Calculated properties

GaAl3N4 (space group C2/m), -2% biaxial strain in the (001) plane by HSE06 hybrid DFT => theoretical smallest direct gap 5.482 eV; vs experiment: Al0.75Ga0.25N (alloy, wurtzite, P63mc): band gap 5.25 eV (film, 300 K, deep-UV photoluminescence)
CaLuS2 (space group R-3m) by r2SCAN meta-GGA => formation energy -2.29 eV per atom